Calculated properties

- tetragonal Zr5Ni4Al (P4/m, no. 83): MACE-MPA-0 (machine-learned potential) formation energy per atom -0.45 eV/atom
- C4H8N3O4As (P1): RPA@r2SCAN formation energy per atom -0.46 eV/atom
- Ta2GaC MAX phase: rSCAN (remark: doubtful: it includes the strain energy of another functional's geometry) formation energy per atom -0.63 eV/atom
- cubic Hf3Sn (Pm-3n, no. 223): OFR2 formation energy per atom -0.24 eV/atom
- cubic lanthanum antimonide (F-43m, no. 216): DFT-HSE06 (remark: doubtful: it includes the strain energy of another functional's geometry) formation energy per atom -0.95 eV/atom [measured: LaSb (Fm-3m): formation enthalpy = -261.1 kJ/mol, or -1.353 eV/atom (300 K, direct-reaction isoperibol calorimetry)]
- monoclinic Zr3Pt2Ni (P21/m, no. 11): DFT-PBEsol formation energy per atom -0.88 eV/atom
- monoclinic W2ReS4Se2 (Cm, no. 8): r2SCAN+D3(BJ) formation energy per atom -0.66 eV/atom
- MgZnAg4Si2S8 (Amm2): DFT-r2SCAN formation energy per atom -0.68 eV/atom
- rhombohedral In3Te2 (R-3m, no. 166): DFT-PBEsol formation energy per atom -0.24 eV/atom
- trigonal GaAl3SbAs3 (P3m1, no. 156): DFT-PBEsol formation energy per atom -0.28 eV/atom
- monoclinic In8Al2P8BiSb (Pm, no. 6): PET-MAD-S 1.6 (machine-learned potential) formation energy per atom -0.33 eV/atom
- trigonal AlGeTe3 (P-31m, no. 162): DFT-r2SCAN (remark: doubtful: it includes the strain energy of another functional's geometry) formation energy per atom -0.30 eV/atom
- rhombohedral PtN2O2 (R-3m, no. 166): vdW-DF-cx formation energy per atom -0.51 eV/atom
- monoclinic C5FeS5 (C2/c, no. 15): DFT-r2SCAN (remark: doubtful: it includes the strain energy of another functional's geometry) formation energy per atom 0.64 eV/atom
- trigonal Be3Hg3SeTe5 (P3m1, no. 156): DFT (LDA) (remark: doubtful: it includes the strain energy of another functional's geometry) formation energy per atom -0.20 eV/atom
- tetragonal TiTaO4 (I-4m2, no. 119): DFT-PBEsol formation energy per atom -2.94 eV/atom
- BaGaGeF (P4/nmm): SG4 formation energy per atom -1.69 eV/atom
- hexagonal Fe2InN (P63/mmc, no. 194): DFT (LDA) (remark: doubtful: it includes the strain energy of another functional's geometry) formation energy per atom -0.23 eV/atom
- cubic tungsten phosphide (Fm-3m, no. 225): DFT-PBEsol formation energy per atom 0.33 eV/atom
- Be3Zn3SeTe5 (P3m1): SCAN+rVV10 formation energy per atom -0.47 eV/atom
- tetragonal MnAu14Sn (P4/mmm, no. 123): DFT-PBEsol formation energy per atom -0.01 eV/atom
- orthorhombic CrRu2MgZn (Pmmn, no. 59): BEEF-vdW (remark: doubtful: it includes the strain energy of another functional's geometry) formation energy per atom 0.02 eV/atom
- rhombohedral dicalcium nitride (R-3m, no. 166): SevenNet-l3i5 (machine-learned potential) (remark: doubtful: it includes the strain energy of another functional's geometry) formation energy per atom -0.78 eV/atom
- CdGeO3 (R-3c): DFT-HSE06 (remark: doubtful: it includes the strain energy of another functional's geometry) formation energy per atom -1.43 eV/atom
- tetragonal La3Cu2 (I4/mmm, no. 139): MS1 formation energy per atom -0.10 eV/atom
- MoPt5 (P4/mmm): DFT-r2SCAN formation energy per atom -0.18 eV/atom
- Tl4Sb3PS4 (Cm): PET-OMat-S (machine-learned potential) formation energy per atom -0.16 eV/atom
- tetragonal HfVSb (I4/mmm, no. 139): rSCAN formation energy per atom -0.41 eV/atom
- tetragonal CuCd2GaTe4 (I-42m, no. 121): DFT-HSE06 formation energy per atom -0.49 eV/atom
- monoclinic Ag4Cd2Sn2SOTe6 (Cm, no. 8): MACE-MPA-0 (machine-learned potential) formation energy per atom -0.32 eV/atom
- cubic lead zinc tungstate (Fm-3m, no. 225): WC (remark: doubtful: it includes the strain energy of another functional's geometry) formation energy per atom -1.63 eV/atom
- CdPb4S3Se2 (I4/mmm): DFT-PBEsol formation energy per atom -0.52 eV/atom